Simulation summary

PET-OMAD-S (machine-learned potential) predicts that TaMo4CN4 [P-6m2] has a compression modulus of 330 GPa.

MACE-MPA-0 (machine-learned potential) predicts that Na2BiAsSnS6 [P3] has a compression modulus of 27 GPa.

DFT-LDA predicts that Te [P4/mmm, #123] has a compression modulus of 60 GPa. Experiment gives Te (P3121) a bulk modulus of 23 GPa (298 K, isothermal).

DFT-LDA gives cubic PbTiO3 a compression modulus of 205 GPa. When PbTiO3 (P4mm) is measured, the bulk modulus is 81.56 GPa.

SevenNet-l3i5 (machine-learned potential) gives RbMg2BO3F2 [R32] a compression modulus of 26 GPa.

GGA-PBE predicts that zinc blende ScN has a compression modulus of 141 GPa. In the lab, ScN (Fm-3m) shows a bulk modulus of 221 GPa (powder, synchrotron XRD in a diamond anvil cell to 53.9 GPa).

PET-MAD-S 1.6 (machine-learned potential) predicts that VZrTi2Si8 [Amm2] has a compression modulus of 131 GPa.

PET-OMat-S (machine-learned potential) gives cubic K3Bi a compression modulus of 12 GPa.

PET-MAD-S 1.6 (machine-learned potential) gives In2AlAs3 [I-4m2, #119] (on the lattice of In2AlP3) a compression modulus of 93 GPa.

MACE-MPA-0 (machine-learned potential) gives MgAg4Sn [F-43m, #216] a compression modulus of 62 GPa.

PET-MAD-S 1.6 (machine-learned potential) predicts that Hf3Zr4N7 [Immm, #71] has a compression modulus of 214 GPa.

PET-OMat-S (machine-learned potential) predicts that TaSbO5 [Cmcm, #63] has a compression modulus of 102 GPa.